{"compound": "Ge3Sb4", "space_group": "P31c", "method": "SevenNet-l3i5 (machine-learned potential)", "remark": "without LO-TO splitting", "top zone-centre optical mode [cm⁻¹]": 185}
{"compound": "CsP4F13", "space_group": "I-4", "system": "-0.75% uniaxial strain along [001]", "method": "PBE", "unit-cell edge length a [Å]": 9.963, "unit cell dimension c [Å]": 6.837, "mass density [g/cm3]": 2.465, "mean NN distance [Å]": 1.756, "shortest bond length from P to its first coordination sphere [Å]": 1.610, "maximum distance from P to its first-shell neighbors [Å]": 1.647}
{"compound": "ZrSnSi2O8", "space_group": "Pm", "method": "MACE-MPA-0 (machine-learned potential)", "ΔHf [eV atom⁻¹]": -2.56}
{"compound": "HfSeTe", "space_group": "P21/m", "method": "r2SCAN", "theoretical bandgap energy [eV]": 0.00}
{"compound": "Ti4PtNi3Si4", "space_group": "Pm", "method": "r2SCAN", "unit-cell edge length a [Å]": 6.190, "unit-cell edge length b [Å]": 3.676, "unit cell dimension c [Å]": 7.077, "mass density [g/cm3]": 6.961, "mean NN distance [Å]": 2.404, "conventional unit cell angle β [°]": 90.38}
{"compound": "KSbSe2", "space_group": "P2/c", "system": "-1.5% biaxial strain in the (100) plane", "method": "PBE", "average volume per atom [Å3/atom]": 34.0, "lab value": "unstrained KSbSe2 (P-1): volume = 30.48 Å³/atom (diffraction)"}
{"compound": "Ni2SnBi", "space_group": "P-6m2", "method": "PBE", "average DOS within approximately ±0.2 eV of the Fermi level [states/eV per atom]": 0.543}
{"compound": "Zn4SSeTe2", "space_group": "Pm", "method": "PBE+D3(BJ)", "harmonic average of the effective mass of holes over crystal directions [m₀]": 0.215}
{"compound": "BeCd2ZnSe4", "space_group": "Pm", "system": "+0.75% biaxial strain in the (100) plane", "method": "revPBE", "average electron effective mass [m₀]": 0.11}
{"compound": "Ga3N2As", "space_group": "P3m1", "system": "+1% biaxial strain in the (0001) plane", "method": "WC", "average DOS within approximately ±0.2 eV of the Fermi level [states/eV per atom]": 0.110}
{"compound": "Al6NP3Sb2", "space_group": "P3m1", "method": "SCAN", "average DOS within approximately ±0.4 eV of the Fermi level [states/eV per atom]": 0.076}
{"compound": "TiSiC2", "space_group": "P63mc", "method": "PET-OMAD-S (machine-learned potential)", "average volume per atom [Å3/atom]": 11.6}